DFT results

- YAB (yttrium aluminum borate): r²SCAN volume per atom 9.0 Å3/atom [experiment: volume = 9.02 Å³/atom (diffraction)]